Within HSE06@PBE, Cd4Zn2S3Se3 (P3m1, no. 156) is found to have a calculated smallest direct gap of 1.411 eV.
defect chalcopyrite HgAl2S4 was studied in HSE06@PBE, where its calculated smallest direct gap equals 3.219 eV.
Within GW (G0W0 from LDA), ZrGeO4 (P-4m2) is found to have a calculated smallest direct gap of 2.264 eV.
Measurements on GaN (F-43m) find a band gap of 3.3 eV (zincblende, 0 K). beta-GaN was studied in HSE06@PBE, where its calculated smallest direct gap equals 2.738 eV.
Within GGA-PBE, ordered Ga0.5Al0.5N (P3m1, no. 156) (biaxially strained by -1.5% in the (0001) plane) is found to have a calculated smallest direct gap of 2.754 eV.
ordered Ta0.5Nb0.5N (Imm2, no. 44) was studied in PW91, where its calculated smallest direct gap equals 0.654 eV.
Within HSE06, Y3Sc4N7 (C2/m, no. 12) (C2/m atomic arrangement with 48% mixed pairs) is found to have a calculated smallest direct gap of 1.678 eV.
Within HSE06, Sc3AlN4 (P3m1) (on the lattice of In3AlN4) is found to have a calculated smallest direct gap of 4.243 eV.
In the lab, unstrained ZrTiO4 (alloy, Pbcn) shows a band gap of 3.65 eV (diffuse reflectance at room temperature). Within GW (G0W0 from PBEsol), ZrTiO4 (I-4m2) (+2% biaxial strain in the (001) plane, other dimensions held) is found to have a calculated smallest direct gap of 4.127 eV.
When unstrained AlP (zincblende, F-43m) is measured, the smallest direct gap is 3.62 eV (298 K). Within PBE0, zinc-blende AlP (F-43m) (on the lattice of GaP) is found to have a calculated smallest direct gap of 5.107 eV.
Within PBE0@PBE, ordered CdSe0.5S0.5 (P-4m2, no. 115) (+1% axial strain in the [100] direction) is found to have a calculated smallest direct gap of 2.342 eV.
Experiment gives CdTe (wurtzite, P63mc) a band gap of 1.53 eV (nanostructure, micro-photoluminescence). wurtzite CdTe (P63mc) was studied in HSE06@PBE, where its calculated smallest direct gap equals 1.538 eV.
Sc2AlIn3N6 (P1, no. 1) (at 7.5 GPa) was studied in GLLB-SC, where its calculated smallest direct gap equals 3.209 eV.
PbSiO3 (Pm-3m, no. 221) (strained +4.5% in shear between [001] and [110]) was studied in GGA-PBEsol, where its calculated smallest direct gap equals 3.016 eV.
In experiments on Cu2ZnGeS4 (I-42m), the band gap is 2.25 eV (stannite, 300 K, direct). stannite-type Cu2ZnGeS4 was studied in vdW-DF2, where its calculated smallest direct gap equals 0.592 eV.
HfSiO4 (Imm2, no. 44) was studied in r²SCAN, where its calculated smallest direct gap equals 5.398 eV.
Ge2BiGaS5 (P3m1, no. 156) was studied in HSE06, where its calculated smallest direct gap equals 0.938 eV.
Within LDA, GaB7N8 (Imm2) (at 1.5 GPa) is found to have a calculated smallest direct gap of 1.766 eV.
When unstrained Al2Te3 (hexagonal, P63mc) is measured, the band gap is 2.3 eV. Al2Te3 (R3, no. 146) (strained +1.5% in shear between [1-100] and [0001]) was studied in HSE06@PBE, where its calculated smallest direct gap equals 1.305 eV.
Within HSE06@PBE, ordered Ge1.5Si1.5N4 (Cc, no. 9) (at 10 GPa) is found to have a calculated smallest direct gap of 5.550 eV.
Within HSE06, Sr2GaBiO6 (Fm-3m, no. 225) is found to have a calculated smallest direct gap of 0.844 eV.
Experimentally, unstrained TiO2 (rutile, P42/mnm) has a smallest direct gap of 3.2 eV. rutile TiO2 (-1.2% axial strain in the [001] direction) was studied in GW (G0W0 from PBE), where its calculated smallest direct gap equals 3.123 eV.
Experimentally, unstrained MgO (NaCl type, Fm-3m) has a band gap of 8.0 eV. Within GW (G0W0 from PBE), h-MgO (P63/mmc) (-1.6% biaxial strain in the (11-20) plane) is found to have a calculated smallest direct gap of 5.597 eV.
Within GGA-PBEsol, a 2D form of TlBr is found to have a calculated smallest direct gap of 2.818 eV.
vaterite CaCO3 (Ama2 model) was studied in HSE06@PBE, where its calculated smallest direct gap equals 7.139 eV.
Experiment gives unstrained As2Se3 (phase not stated) a smallest direct gap of 2.0 eV (single crystal, 300 K, optical absorption). Within HSE06@PBE, As2Se3 (C2/m, no. 12) (+2% axial strain in the [001] direction) is found to have a calculated smallest direct gap of 1.137 eV.
ordered GaSe0.75S0.25 (P3m1, no. 156) was studied in HSE06@PBE, where its calculated smallest direct gap equals 1.688 eV.
Within GW (G0W0 from PBEsol), BiAlO3 (R3m, no. 160) is found to have a calculated smallest direct gap of 3.937 eV.
ordered Mg0.5Zn0.5Se (Cm, no. 8) (biaxially strained by -1.6% in the (100) plane) was studied in r²SCAN, where its calculated smallest direct gap equals 2.636 eV.
GeScSbSe4 (I-4m2, no. 119) (+2.4% axial strain in the [001] direction) was studied in r²SCAN (remark: doubtful: the gap is so narrow that the bands may be crossed or inverted), where its calculated smallest direct gap equals 0.172 eV.
Pb3Ti2SnO9 (P4mm, no. 99) (biaxially strained by -0.75% in the (001) plane) was studied in HSE06, where its calculated smallest direct gap equals 3.615 eV.
Within GW (G0W0 from LDA), wurtzite Si0.5Ge0.5 (P63mc, no. 186) is found to have a calculated smallest direct gap of 0.821 eV.